Simulation summary

[GAM] hexagonal Ag12Al5In (space group P-62m): volume per atom = 18 Å³/atom
[DFT (PBEsol)] triclinic ordered Hf2.5Zr0.5Se4 (space group P1), -0.5% uniaxial strain along [001]: N(E) within ~0.4 eV of EF = 0.478 states/eV per atom, total energy per atom referenced to zero strain = 0.154 meV atom⁻¹, applied uniaxial stress (σ > 0 for tension) = -0.545 GPa
[DFT (PBEsol)] trigonal LaLuGeN2O2 (space group P3m1) (remark: doubtful): hole effective mass (harmonic mean over directions) = 1.661 m₀
[PET-MAD-S 1.6 (machine-learned potential)] tetragonal Zn3Se2Te (space group I-4m2): heat of formation = -0.8 eV per atom
[SevenNet-0 (machine-learned potential)] Hf2Ni3CuAl2 (space group P3m1): elastic constant C44 = 33.02 GPa, Poisson's ratio (Voigt–Reuss–Hill average) = 0.389, longitudinal sound velocity vl (polycrystalline) = 4.692 km/s, transverse acoustic velocity vT in polycrystalline form = 2.002 km/s, Debye temperature from elastic wave velocities = 274.9 K
[PET-OMat-S (machine-learned potential)] monoclinic Mg2Cu2Si3 (space group C2/m): heat of formation = 0.0 eV per atom
[PET-OMAD-S (machine-learned potential)] rhombohedral RbZnSeH (space group R-3m): volume per atom = 22 Å³/atom
[DFT (PBEsol)] MnCo3Al2 (space group P4/mmm): frequency of the lowest Γ-point optical mode (negative values denote imaginary frequencies) = 160.6 cm^-1
[DFT (LDA)] gamma-Ba4Ta2O9 (space group P63/m), at 12 GPa: hole effective mass (harmonic mean over directions) = 2.056 m₀
[DFT (r2SCAN)] Cu4NiSi2S7 (space group C2): unit cell dimension a = 11.60 Å, b lattice parameter = 5.189 Å, lattice constant c = 8.168 Å, mass per unit volume = 4.061 g/cm³, mean NN distance = 2.183 Å, interaxial angle β in the conventional cell = 99.18 ° [experimental value: a = 11.544, b = 5.319, c = 8.164 Å (powder X-ray diffraction, on the paper's own axes)]
[DFT (LDA)] C18H12N2O2 (space group P-1) (remark: doubtful: it includes the strain energy of another functional's geometry): heat of formation = -0.2 eV per atom
[PET-OMat-S (machine-learned potential)] monoclinic Ga3Al2N3P2 (space group Cm): Hill-averaged shear modulus GH = 76.45 GPa, VRH Young's modulus = 188.8 GPa, Poisson's ratio (Voigt–Reuss–Hill average) = 0.234, empirically estimated Vickers hardness = 11.54 GPa, longitudinal sound velocity vl (polycrystalline) = 7.251 km/s, transverse acoustic velocity vT in polycrystalline form = 4.271 km/s
[DFT (PBEsol)] orthorhombic Mn5Co6Si (space group Immm), +3% biaxial strain in the (001) plane (remark: doubtful): N(E) within ~0.4 eV of EF = 0.732 states/eV per atom, total energy per atom referenced to zero strain = 25.50 meV atom⁻¹
[DFT (r2SCAN)] orthorhombic YSc2GaN4 (space group Pmmm): mass per unit volume = 5.348 g/cm³, mean NN distance = 2.213 Å, unit cell dimension a = 3.194 Å, b lattice parameter = 4.665 Å, lattice constant c = 6.348 Å, avg. NN distance at the Ga site (6 neighbors) = 2.214 Å
[HSE06+D3] orthorhombic sulfur dioxide (space group Aea2), at 1 GPa: longest center-to-vertex distance in the S coordination polyhedron = 1.423 Å, volumetric strain = -9.959 %
[DFT (r2SCAN)] CrCo2 (space group Cmcm), +2% biaxial strain in the (001) plane: longest center-to-vertex distance in the Cr coordination polyhedron = 2.524 Å, strain component in the direction normal to (001) = -1.200 %